{"compound": "ordered W₀.₇₅Mo₀.₂₅Se₂", "space_group": "Pmm2, #25", "system": "biaxial ε∥ = +1%, (010) plane", "method": "CHGNet 0.3.0+D3(BJ) (machine-learned potential)", "volume [Å³ per atom]": 20.2}
{"compound": "TlGa₂As₃", "space_group": "I4̄m2, #119", "method": "DFT-PBE", "volume [Å³ per atom]": 26.3}
{"compound": "ordered In₀.₅Al₀.₅N", "space_group": "P6̄m2, #187", "method": "LAK", "volume [Å³ per atom]": 12.9}
{"compound": "A15 trichromium silicide", "system": "pressure: 16 GPa", "method": "SCAN", "volume [Å³ per atom]": 10.5, "measured": "Cr3Si (Pm-3n) at ambient pressure: volume = 11.81 Å³/atom (diffraction)"}
{"compound": "MoVN2", "space_group": "P4/mmm", "method": "DFT-PBEsol", "volume [Å³ per atom]": 9.3}
{"compound": "Ba2YPaO6", "space_group": "Fm-3m", "system": "at 5 GPa", "method": "DFT-PBEsol", "volume [Å³ per atom]": 16.1}
{"compound": "TiS2", "space_group": "P-3m1", "method": "DFT (LDA)", "volume [Å³ per atom]": 17.3, "measured": "volume = 19.14 Å³/atom (diffraction)"}
{"compound": "cupric sulfide (CuS)", "space_group": "P4₂/mmc, #131", "system": "-3% strain applied along the [110] axis", "method": "DFT-PBEsol", "volume [Å³ per atom]": 17.6, "measured": "unstrained CuS (P63/mmc): volume = 17.04 Å³/atom (diffraction)"}
{"compound": "ordered Ga₀.₅Al₀.₅N", "space_group": "P3m1, #156", "system": "biaxial ε∥ = -0.75%, (0001) plane", "method": "PW91", "volume [Å³ per atom]": 11.3}
{"compound": "Pt₃Fe", "space_group": "P4/mmm, #123", "system": "-0.8% strain applied along the [100] axis", "method": "PET-OMat-S (machine-learned potential)", "volume [Å³ per atom]": 14.9, "measured": "unstrained Pt3Fe (Pm-3m): volume = 14.42 Å³/atom (diffraction)"}
{"compound": "ordered SrHf₀.₅Zr₀.₅O₃", "space_group": "P4/mmm, #123", "method": "SevenNet-0 (machine-learned potential)", "volume [Å³ per atom]": 14.5}
{"compound": "AlB2-type CaGa₂", "method": "DFT (LDA)", "remark": "doubtful: it relaxed to a cell whose proportions differ from the given one's by over 8%", "volume [Å³ per atom]": 20.5}
{"compound": "Ta₅V₃N₈", "space_group": "Fmm2, #42", "method": "DFT-r2SCAN", "volume [Å³ per atom]": 10.0}
{"compound": "thorium monosilicide (ThSi)", "space_group": "P6₃/mmc, #194", "system": "+1.5% strain applied along the [0001] axis", "method": "DFT-PBEsol", "volume [Å³ per atom]": 32.9, "measured": "unstrained ThSi (Pnma): volume = 24.08 Å³/atom (diffraction)"}
{"compound": "CsKH6HfO6", "space_group": "R3", "method": "DFT-r2SCAN", "volume [Å³ per atom]": 11.7}
{"compound": "ordered HgS₀.₅Se₀.₅", "space_group": "Cm, #8", "method": "Stillinger-Weber (force field)", "volume [Å³ per atom]": 26.6}